Simulation summary

VP2O7 (P21)
functional: PBE
net magnetization: 0.10 Bohr magnetons per atom

CdI2-type iron(II) bromide
functional: PBEsol
net magnetization: 1.33 Bohr magnetons per atom
observed: saturation moment per atom 1.416 μB (in a saturating field, 4.2 K, magnetization above the metamagnetic transition at 3.15 T)

L12 Fe3Ni (Pm-3m), (111) surface, 4.0 Å film
functional: PBE
net magnetization: 2.17 Bohr magnetons per atom

MnBi2Te4 (R-3m), sheet, 2L
functional: r2SCAN+D3(BJ)
net magnetization: 0.71 Bohr magnetons per atom

(110)-oriented CoPd surface (Pmmm), 6.4 Å thick film
functional: PBEsol
net magnetization: 1.10 Bohr magnetons per atom

PtFeCo3Ni3 (C2/m)
functional: PBE
net magnetization: 1.25 Bohr magnetons per atom

L10 NiFe (P4/mmm), (110) surface, 8.7 Å film
functional: PBEsol
net magnetization: 1.69 Bohr magnetons per atom

Ti2CrN3 (Immm)
functional: HSEsol
net magnetization: 0.32 Bohr magnetons per atom